First-principles data

formula; symmetry; observed; method; remark; result
Cr2UO6; P-31m; volume = 11.07 Å³/atom (diffraction); r2SCAN+rVV10; -; volume 11.0 Å^3/atom
SnO; P2_13, No. 198; SnO (tetragonal, P4/nmm): density = 6.446 g/cm³ (273 K); optB86b-vdW; -; "ρ_calc 6.22 g/cm3; E_compound − E_competing phases 92 meV per atom"
ThCoB4; I4/mmm, No. 139; -; DFT (r2SCAN); -; "ρ_calc 8.57 g/cm3; E_compound − E_competing phases 178 meV per atom; cohesive energy 6.35 eV/atom; DOS at the Fermi level 0.28 per eV per atom"
CsNiO2; C2/m; -; r2SCAN+U; the magnetic order is undecided; net magnetization 0.25 μ_B/atom